Computed values

DFT (PBEsol) predicts that Y<sub>2</sub>Al<sub>3</sub>Si<sub>2</sub> [No. 12] has an atomic volume of 18.7 Å³ per atom. As measured, it has a volume of 19.11 Å³/atom (293 K, diffraction). r2SCAN+D3(BJ) gives C<sub>22</sub>H<sub>18</sub>N<sub>4</sub>O<sub>6</sub>S<sub>2</sub> [No. 14] (+1.5% axial strain in the [100] direction) an atomic volume of 9.8 Å³ per atom. As measured, unstrained C22H18N4O6S2 (P21/c) has a volume of 9.99 Å³/atom (123 K, diffraction). r2SCAN+D3(BJ) predicts that dinitrogen oxide (N<sub>2</sub>O) [No. 62] (P = 4 GPa) has an atomic volume of 11.7 Å³ per atom. DFT (r2SCAN) predicts that AgAlS2 [Pna21] (+3% uniaxial strain along [001]) has an atomic volume of 21.5 Å³ per atom. Experimentally, unstrained AgAlS2 (P3m1) has a volume of 18.14 Å³/atom (diffraction). hybrid DFT (HSE06) gives GdCoPbSi<sub>2</sub> [No. 39] (P = 7.5 GPa) an atomic volume of 17.5 Å³ per atom. hybrid DFT (HSE06) predicts that Lu<sub>4</sub>ZrAg<sub>5</sub> [No. 123] has an atomic volume of 22.3 Å³ per atom. MACE-MPA-0 (machine-learned potential) gives Rb2SnCl4I2 [I4/mmm] an atomic volume of 36.8 Å³ per atom. SCAN gives thallium monofluoride (TlF) [No. 225] an atomic volume of 21.2 Å³ per atom. As measured, TlF (Pma2) has a volume of 20.52 Å³/atom (diffraction). DFT (r2SCAN) predicts that In2Al3AsSb4 [Cm] has an atomic volume of 30.2 Å³ per atom. TM predicts that Os<sub>4</sub>Au<sub>5</sub> [No. 139] has an atomic volume of 15.7 Å³ per atom. DFT (r2SCAN) predicts that Pd<sub>3</sub>Te<sub>8</sub> [No. 148] (P = 2 GPa) has an atomic volume of 24.9 Å³ per atom. DFT (r2SCAN) gives Rb<sub>2</sub>MgIBr<sub>3</sub> [No. 71] an atomic volume of 37.6 Å³ per atom. MACE-MPA-0 (machine-learned potential) predicts that Mn<sub>5</sub>Pt<sub>2</sub>PdNi<sub>2</sub> [No. 123] has an atomic volume of 14.1 Å³ per atom. DFT (PBEsol) gives YbBi2O4I [P4/mmm] an atomic volume of 17.8 Å³ per atom. As measured, it has a volume of 17.92 Å³/atom (diffraction). hybrid DFT (HSE06) predicts that SrGaSiH [No. 156] (-1.2% isotropic strain within the (10-10) plane) has an atomic volume of 18.4 Å³ per atom. In the lab, unstrained SrGaSiH (P3m1) shows a volume of 19.00 Å³/atom (diffraction). EAM (force field) predicts that Ta2Al3 [Cmcm] (remark: doubtful: it relaxed to a cell whose proportions differ from the given one's by over 8%) has an atomic volume of 18.1 Å³ per atom. DFT (PBEsol) predicts that Ti<sub>10</sub>B<sub>5</sub>CSi<sub>4</sub> [No. 6] has an atomic volume of 12.9 Å³ per atom. MACE-MPA-0+D3(BJ) (machine-learned potential) predicts that Na2MnSiSe4 [P-4] (remark: doubtful: it relaxed to a cell whose proportions differ from the given one's by over 8%) has an atomic volume of 23.9 Å³ per atom. DFT (PBEsol) gives AgLi2LaBi2 [P-3m1] an atomic volume of 23.2 Å³ per atom. DFT (r2SCAN) predicts that potassium trichloride (KCl<sub>3</sub>) [No. 166] has an atomic volume of 38.5 Å³ per atom. DFT (PBEsol) gives HfFe<sub>6</sub>Ge<sub>4</sub>Si<sub>2</sub> [No. 191] (remark: doubtful) an atomic volume of 12.7 Å³ per atom. rev-vdW-DF2 gives InGa<sub>3</sub>P<sub>4</sub> [No. 156] (-1% isotropic strain within the (10-10) plane) an atomic volume of 21.5 Å³ per atom. DFT (r2SCAN) gives MgCuMo<sub>2</sub>O<sub>8</sub> [No. 3] an atomic volume of 10.8 Å³ per atom. vdW-DF2 predicts that Ti<sub>2</sub>InGe [No. 123] has an atomic volume of 18.9 Å³ per atom. DFT (r2SCAN) gives Mg<sub>2</sub>Hg<sub>3</sub>Zn<sub>2</sub>Se<sub>7</sub> [No. 160] an atomic volume of 26.6 Å³ per atom. DFT (r2SCAN) gives NbW<sub>4</sub>Mo<sub>5</sub> [No. 123] (+2% axial strain in the [001] direction) an atomic volume of 16.2 Å³ per atom. DFT (PBEsol) predicts that A15 trivanadium silicide [No. 223] (+1% axial strain in the [110] direction) has an atomic volume of 12.6 Å³ per atom. When unstrained V3Si (Pm-3n) is measured, the volume is 13.15 Å³/atom (diffraction). DFT (PBEsol) predicts that Y2Pt4PbGa [P-3m1] has an atomic volume of 19.5 Å³ per atom. DFT (PBEsol) gives Sc<sub>2</sub>TiO [No. 194] (-1% isotropic strain within the (0001) plane) an atomic volume of 15.2 Å³ per atom. DFT (PBEsol) gives Cu<sub>2</sub>C<sub>2</sub>N<sub>2</sub>SeS [No. 156] an atomic volume of 18.0 Å³ per atom. DFT (PBEsol) gives InAl<sub>3</sub>B<sub>2</sub>N<sub>6</sub> [No. 156] (P = 10 GPa) an atomic volume of 9.3 Å³ per atom. DFT (PBEsol) predicts that Ti<sub>2</sub>WPt<sub>3</sub> [No. 156] (P = 9 GPa) has an atomic volume of 14.7 Å³ per atom.